First-principles data

DFT (r2SCAN) predicts that Si2GeN4 [#11] has a lattice constant a of 7.726 Å, a lattice constant b of 2.960 Å and a lattice constant c of 7.762 Å.

DFT (r2SCAN) predicts that In4N3As [#25] has a lattice constant a of 3.693 Å, a lattice constant b of 7.534 Å and a lattice constant c of 5.223 Å.

Experimentally, CoCeGe3 (I4mm) has a = 4.319, c = 9.83 Å (diffraction). DFT (r2SCAN) gives CoCeGe3 [#107] a lattice constant a of 4.287 Å and a lattice constant c of 9.693 Å.

DFT (r2SCAN) gives Al3CuRu [#107] a lattice constant a of 3.122 Å, a lattice constant c of 13.87 Å, a density of 6.032 g/cm³, a mean distance to the nearest neighbour of 2.555 Å and a shortest distance between two atoms of 2.538 Å.

DFT (r2SCAN) gives Sb substituting for Se (next to 1 Ge, 3 Li and 2 Zr) in Li2GeZrSe4 [P2/m] (1 in 16) a lattice constant a of 6.772 Å, a lattice constant b of 3.901 Å, a lattice constant c of 6.859 Å, a mean distance from the doped site to its 6 nearest neighbours of 2.846 Å and a change in volume per atom of 1.093 %.

r2SCAN+rVV10 predicts that a Se_Te center (3-fold site) in Sn2Te3 [#166] (1 out of 21) has a lattice constant a of 4.241 Å, a lattice constant c of 30.18 Å, a mean distance from the doped site to its 3 nearest neighbours of 2.770 Å and a change in volume per atom of -0.764 %.

hybrid DFT (HSE06) gives S substituting for O (site 1 of 3) in LaB3O6 [C2/c] (1 in 36) a lattice constant a of 10.17 Å, a lattice constant b of 8.194 Å, a lattice constant c of 6.704 Å, a mean distance from the doped site to its 2 nearest neighbours of 1.868 Å and a change in volume per atom of 3.324 %.

DFT (PBEsol) predicts that a Br_O center in wakefieldite (VYO4) (1 out of 24) has a lattice constant a of 7.169 Å, a lattice constant c of 6.324 Å, a mean distance from the doped site to its nearest neighbour of 2.339 Å and a change in volume per atom of 2.958 %.

hybrid DFT (HSE06) gives a Te_I center (next to 2 In, 3 Rb and 1 Tl) in InTlRb2I4 [#10] (1 out of 16) a lattice constant a of 8.859 Å, a lattice constant b of 5.132 Å, a lattice constant c of 8.874 Å, a mean distance from the doped site to its 6 nearest neighbours of 3.517 Å and a change in volume per atom of -1.087 %.

r2SCAN+D3(BJ) predicts that a Cd_Sb center (3-fold site) in orthorhombic Sb2S3 (1 out of 16) has a lattice constant a of 11.55 Å, a lattice constant b of 3.842 Å, a lattice constant c of 10.92 Å, a mean distance from the doped site to its 3 nearest neighbours of 2.644 Å and a change in volume per atom of -1.526 %.

DFT (PBEsol) gives a Co_Fe center in Fe6HfGe4Si2 [#191] (1 out of 18) (remark: doubtful) a lattice constant a of 4.908 Å, a lattice constant c of 7.821 Å, a mean distance from the doped site to its 10 nearest neighbours of 2.457 Å and a change in volume per atom of -0.100 %.

DFT (r2SCAN) predicts that a Sn_Sb center in Au3Sb2 [#72] (1 out of 12) has a lattice constant a of 6.689 Å, a lattice constant b of 11.40 Å, a lattice constant c of 5.906 Å, a mean distance from the doped site to its 7 nearest neighbours of 2.882 Å and a change in volume per atom of -0.044 %.